Calculated properties

formula & symmetry & system & expt. & functional & remark & result \\
\hline
trigonal SnPtSe4 & P-3m1 & - & - & rVV10 & - & cell parameter a 3.882 angstrom; lattice constant c 11.14 angstrom; calculated density 7.190 g/cm3; average nearest-neighbor distance 2.679 angstrom \\
cubic YGe2TaO6 & Fm-3m & - & - & DFT (PBE) & doubtful & hole eff. mass (directional harmonic avg.) 1.739 mₑ \\
rock-salt yttrium nitride & Fm-3m & - & density = 5.89 g/cm³ (X-ray density), a = 4.88 Å (X-ray diffraction) & DFT (PBEsol) & - & calculated density 5.973 g/cm3; average nearest-neighbor distance 2.427 angstrom; cell parameter a 4.855 angstrom; Y-site bond length averaged over the 6 nearest neighbours 2.427 angstrom \\
CuPbO2 & - & sheet & - & DFT (PBEsol) & - & D(E) averaged from about 0.2 eV below to about 0.2 eV above EF 0.242 states/eV per atom \\
tetragonal ordered Zr0.5Hf0.5O2 & P-4m2 & +1% biaxial strain in the (001) plane & - & RPBE & - & calculated lowest direct band-gap energy E_dir 4.249 eV \\
monoclinic ZrTiPd2Si4 & Pm & +2% biaxial strain in the (100) plane, other dimensions held & - & DFT (r2SCAN) & - & D(E) averaged from about 0.2 eV below to about 0.2 eV above EF 0.272 states/eV per atom; total energy per atom referenced to zero strain 10.73 meV atom⁻¹; average in-plane stress (tensile positive) 5.317 GPa \\
HfWO5 & Amm2 & - & - & PET-OMat-S (machine-learned potential) & without LO-TO splitting & top zone-centre optical mode 863 cm^-1 \\
Fe2Co3Ag3 & P4mm & -0.75% uniaxial strain along [001] & - & DFT (PBEsol) & doubtful & DOS spin polarization near EF -50.58 % \\
zinc-blende InP & F-43m & -0.75% uniaxial strain along [110] & unstrained InP (F-43m): hole mass = 0.4 m_e (averaged) & DFT (LDA) & - & hole eff. mass (directional harmonic avg.) 0.115 mₑ; total energy per atom referenced to zero strain 0.484 meV atom⁻¹; uniaxial stress (+ tensile, − compressive) -0.713 GPa \\
Y3TaO7 & C2221 & -1% uniaxial strain along [010] & - & CHGNet 0.3.0 (machine-learned potential) & - & total energy per atom referenced to zero strain 0.762 meV atom⁻¹; uniaxial stress (+ tensile, − compressive) -1.823 GPa \\
monoclinic Hg2ZnTe3 & C2 & -1% biaxial strain in the (100) plane & - & DFT (PBEsol) & - & mean atomic volume 28.1 Å³ per atom \\
tetragonal Sr2PH & P4/mmm & - & - & DFT (PBE) & without LO-TO splitting & top zone-centre optical mode 832 cm^-1 \\
Pd2Co2GeSi & P-6m2 & - & - & DFT (PBEsol) & not the ground state & calculated density 9.427 g/cm3; average nearest-neighbor distance 2.429 angstrom; cell parameter a 4.113 angstrom; lattice constant c 5.187 angstrom; Co-site bond length averaged over the 14 nearest neighbours 2.690 angstrom \\
CaF2-type cobalt disilicide & - & - & Young's modulus = 160 GPa, C11 = 225 GPa (single crystal, 298 K, ultrasonic), C12 = 138 GPa (single crystal, 298 K, ultrasonic) & optB88-vdW & - & D(E) averaged from about 0.2 eV below to about 0.2 eV above EF 0.359 states/eV per atom; average electron speed at the Fermi level 7.301 10⁵ m/s; G_Hill 62.12 GPa; VRH-averaged elastic modulus E 164.9 GPa; second-order elastic constant C11 217.7 GPa; second-order elastic constant C12 130.2 GPa \\
trigonal In2Ga2Se3Te & P3m1 & +1.5% biaxial strain in the (0001) plane & - & PBE+D3(BJ) & - & total energy per atom referenced to zero strain 2.695 meV atom⁻¹; average in-plane stress (tensile positive) 1.036 GPa \\
tetragonal HfTi2VO8 & P-4m2 & +2.4% biaxial strain in the (001) plane & - & DFT (PBEsol) & - & mean atomic volume 11.9 Å³ per atom \\
TiTa & Pmm2 & - & - & DFT (PBE) & doubtful: it includes the strain energy of another functional's geometry & formation energy from the elements 0.12 eV per atom \\
ThGeTe & I4/mmm & - & - & DFT (PBEsol) & - & mean atomic volume 26.3 Å³ per atom \\
tetragonal GdPbBi & I41/amd & - & - & PBE+U & - & net magnetization 0.00 μ_B/atom \\
Hg3S2Se & C2 & - & - & PBE+D3 & doubtful: it includes the strain energy of another functional's geometry & formation energy from the elements -0.35 eV per atom \\
hexagonal ordered In0.5Ga0.5Se & P-6m2 & - & - & MACE-MPA-0+D3(BJ) (machine-learned potential) & - & second-order elastic constant C44 10.70 GPa \\
PtZrTiS6 & - & sheet, +1.5% biaxial strain in its plane & - & DFT (r2SCAN) & - & hole eff. mass (directional harmonic avg.) 0.487 mₑ; total energy per atom referenced to zero strain 3.815 meV atom⁻¹; mean in-plane 2D stress (positive = tensile) 1.224 N/m \\
orthorhombic BeS2 & Cccm & +4.5% biaxial strain in the (001) plane & - & DFT (PBEsol) & - & hole eff. mass (directional harmonic avg.) 0.302 mₑ; total energy per atom referenced to zero strain 25.91 meV atom⁻¹; average in-plane stress (tensile positive) 4.051 GPa \\
4H-cadmium telluride & - & - & CdTe (F-43m): density = 5.85 g/cm³ (polycrystal, hot-pressed) & DFT (PBEsol) & - & calculated density 5.885 g/cm3; average nearest-neighbor distance 2.800 angstrom; cell parameter a 4.573 angstrom; lattice constant c 14.96 angstrom; Cd-site bond length averaged over the 4 nearest neighbours 2.802 angstrom \\
tetragonal BaFe2ZrO6 & P4/mmm & - & - & DFT (PBEsol) & doubtful & formation energy from the elements -2.06 eV per atom \\
rutile TiO2 & P42/mnm & +1.5% biaxial strain in the (001) plane & - & SevenNet-l3i5 (machine-learned potential) & - & total energy per atom referenced to zero strain 4.651 meV atom⁻¹; average in-plane stress (tensile positive) 4.545 GPa \\
monoclinic LaYRu4As4 & C2/m & - & - & MS2 & - & calculated Eg 0.00 eV \\
trigonal hafnium oxide & P-3m1 & - & HfO2 (P21/c): volume = 11.53 Å³/atom (diffraction) & DFT (LDA) & - & mean atomic volume 13.5 Å³ per atom \\
L12 Ni3Fe & - & +1% uniaxial strain along [001] & unstrained Ni3Fe (Pm-3m): volume = 11.14 Å³/atom (diffraction) & MACE-MPA-0 (machine-learned potential) & - & mean atomic volume 11.2 Å³ per atom \\
Mn2PI & P3m1 & - & - & DFT (r2SCAN) & - & total density of states (TDOS) at EF 0.215 states/eV per atom; average electron speed at the Fermi level 1.901 10⁵ m/s; largest on-site spin moment 4.078 μ_B \\
ReMoO6 & P4/nmm & -1.5% biaxial strain in the (001) plane & - & DFT (PBEsol) & - & D(E) averaged from about 0.4 eV below to about 0.4 eV above EF 0.176 states/eV per atom \\
AlTaO4 & C2/m & -1% biaxial strain in the (001) plane & - & DFT (PBEsol) & - & largest Ta–ligand distance in the first coordination shell 2.274 angstrom; εzz (z normal to the (001) plane) 0.598 % \\